Computed values

At the r2SCAN+D3(BJ) level, PdO2F5 (space group P1, no. 1) (at p = 0.5 GPa) shows a calculated band gap of 0.0 eV.

At the SevenNet-l3i5 (machine-learned potential) level, La3O (space group P6_322, no. 182) (with the lattice vectors of Y3O) shows a bulk modulus of 91 GPa.

According to DFT (PBEsol), ordered InAs0.875Sb0.125 (space group R3, no. 146) (uniaxially strained by +3% along [11-20], zero transverse strain) has a mean distance to the nearest neighbour of 2.655 Å, a shortest distance from In to its first shell of neighbours of 2.636 Å and a longest distance from In to its first shell of neighbours of 2.889 Å.

According to DFT-LDA, C16H11N3 (space group P-1) (at 4 GPa) has a hole mass (harmonic mean over directions) of 1.521 m_e.

According to DFT (PBEsol), V6NO (space group R-3) has a volume of 11 Å³/atom.

At the r2SCAN+D3(BJ)+SOC level, ZrICl (space group P1, no. 1) (Cm-ordered) (remark: doubtful: it includes the strain energy of another functional's geometry) shows an energy relative to the C2/m order of 37.22 meV/atom.

At the r2SCAN meta-GGA level, NbNi2Ag3Al2 (space group P3m1, no. 156) shows a calculated band gap of 0.0 eV.

At the PET-OMAD-S (machine-learned potential) level, Li2NbF6 (space group P-31m, no. 162) shows a volume of 11 Å³/atom. As measured, it has a volume of 10.95 Å³/atom (diffraction).